At the DFT-LDA level, MgTl2Se4 [P-42m] (remark: doubtful: the gap is so narrow that the bands may be inverted) shows an average electron effective mass of 0.05 m_0.
According to PBEsol+D3(BJ), trigonal BaSi₂ has an enthalpy of formation of -0.49 eV/atom. In experiments on BaSi2 (Pnma), the formation enthalpy is -140 kJ/mol (powder, Knudsen effusion vapour pressures).
According to r²SCAN+D3(BJ), orthorhombic SnCl₃Br [Pmn2₁, orthorhombic] has an average electron effective mass of 0.82 m_0.
According to r2SCAN meta-GGA, Mg3ZnV2O8 [R-3m] (+1.2% uniaxial strain along [0001]) has a magnetic moment of 0.14 Bohr magnetons per atom.
According to DFT (PBEsol), tetragonal Al₂Pd₂La [P4/nmm, tetragonal] ((001)-plane biaxial strain: +1%) has a density of states within about 0.2 eV of the Fermi energy of 0.673 states/eV per atom.
According to DFT (PBEsol), Au2AgIn2Sn [R3m] (-2.4% biaxial strain in the (0001) plane) has a density of states within about 0.2 eV of the Fermi energy of 0.329 states/eV per atom and an average in-plane normal stress (+ tensile, − compressive) of -1.923 GPa.
At the PET-OMat-S (machine-learned potential) level, TiPtNiGa [F-43m] shows a V/N of 14.2 Å3/atom.
According to SevenNet-0 (machine-learned potential), tetragonal V₆ON₅ [I4/mmm, tetragonal] has a V/N of 10.0 Å3/atom.